Calculated properties

Y2CoNiO6 (space group R-3) | AK13 | highest spin moment of any atom 1.415 μ_B
Li2NiO2, (0001) slab, film thickness ~10 Å | HSE12 | highest spin moment of any atom 1.710 μ_B
CsTiTe2 (space group C2/c) | HSE | highest spin moment of any atom 1.000 μ_B
MgNi4O8 (space group R-3m, rhombohedral) | r²SCAN (remark: not the ground state) | highest spin moment of any atom 1.676 μ_B
quadruple perovskite CaCu3Mn4O12 (space group Im-3) | r²SCAN | highest spin moment of any atom 2.711 μ_B
Mg2InCr3S8 (space group R-3m, rhombohedral) | SCAN (remark: not the ground state) | highest spin moment of any atom 2.987 μ_B
Hg6Zn11FeSe18 (space group P31m, trigonal) | MS-PBEl | highest spin moment of any atom 3.421 μ_B
La2NiRuO6 (space group P21/c), (010) surface, 8.5 Å film | r²SCAN | highest spin moment of any atom 1.624 μ_B
Al2SiO5 (space group Pnnm, orthorhombic), Sb atom occupying a Si lattice site (SbSi), sublattice concentration 1/4 | GGA-PBEsol (remark: doubtful: differences from other cells or methods may come from unequal k-meshes, smearings or other settings) | highest spin moment of any atom 0.165 μ_B
GeCu2O4 (space group C2/c, monoclinic) | DFT-LDA | highest spin moment of any atom 0.079 μ_B [observed: GeCu2O4 (I41/amd): ordered moment = 0.89 μB (for Cu, 2 K, neutron powder diffraction)]
HfTi2VO8, (001) slab, thickness: approx. 10 Å, indexing: ordered cell, substitution: Se for outermost O | HISS | highest spin moment of any atom 1.600 μ_B
FeCr2Se4 (space group C2/m, monoclinic) | HSE | highest spin moment of any atom 3.570 μ_B [observed: ordered moment = 3.4 μB (monoclinic, for Fe, neutron diffraction)]
Cs2InCrI2Cl4 (space group I4/mmm, tetragonal) | HISS | highest spin moment of any atom 2.992 μ_B
CrOCl (space group Pmmn) | r2SCAN+rVV10 | highest spin moment of any atom 2.910 μ_B
MnAt2 (space group C2/m, monoclinic), neutral At vacancy defect (VAt), 36 atoms/cell | B3PW91 | highest spin moment of any atom 4.537 μ_B
Mn2Fe3Pt2Ni3(110) surface (space group P4mm, tetragonal), film 5.5 angstroms in thickness | GGA-PBEsol (remark: not the ground state) | highest spin moment of any atom 4.086 μ_B